First-principles data

Within r²SCAN, La3ErO6 [R-3] is found to have a bulk modulus B$_0$ of 127 GPa. FeB-type YPt [Pnma] was studied in PBEsol, where its net spin moment equals 0.0 μB/atom. Within r²SCAN, Sn$_3$NbOF$_{11}$ [#1] is found to have a net spin moment of 0.0 μB/atom. Within r²SCAN, a (001) slab of Cs$_2$BaSrH$_6$ [#14] is found to have a specific surface energy of 0.3 J/m². diboron trioxide [#174] was studied in HSE06, where its theoretical E$_{gap}$ equals 7.6 eV. Measurements on B2O3 (amorphous) find an optical gap of 7.2 eV (UV absorption edge). Within r²SCAN, Zr3N4 [Cmcm] is found to have a bulk modulus B$_0$ of 234 GPa. As measured, Zr3N4 (I-43d) has a bulk modulus of 213 GPa (equation of state). Within r²SCAN, yavapaiite-type BaSn(PO$_4$)$_2$ is found to have a formation energy from the elements of -2.6 eV/atom. Within r²SCAN, AlHf$_4$N$_3$ [#187] is found to have a volume of 14 Å³ per atom. ordered CdTe$_{0.5}$Se$_{0.5}$ [#115] was studied in r2SCAN+rVV10, where its net spin moment equals 0.0 μB/atom. A (001) slab of LiNi$_4$Zn$_4$GaGe$_2$ [#74] was studied in RPBE (remark: on the Zn side of (001), C next to Ni, O to Li and Zn), where its RPBE dissociative adsorption energy of CO$_2$ (adjacent fragments) equals -0.58 eV. MnSiAs2O6 [P21/c] was studied in r2SCAN+U, where its formation energy from the elements equals -2.0 eV/atom. GaTaW$_8$Se$_3$S$_{15}$ [#164] was studied in HSE06, where its theoretical E$_g$^dir equals 1.91 eV. Within RPBE, a (100) slab of ordered In$_{0.5}$Al$_{0.5}$Se [#140] (remark: on (100), C next to Se, O to Al) is found to have a dissociative adsorption barrier of gas-phase CO$_2$ (RPBE) of 1.63 eV and a RPBE dissociative adsorption energy of CO$_2$ (adjacent fragments) of 0.64 eV. CaCdBe(SO$_4$)F$_4$ [#38] was studied in r²SCAN, where its formation energy from the elements equals -2.7 eV/atom. Within PBEsol, CaEr$_3$Co$_7$Si$_7$ [#129] is found to have a formation energy from the elements of -0.9 eV/atom. Mg15BeSnSi15As32 [P1] was studied in r2SCANh, where its net spin moment equals 0.0 μB/atom.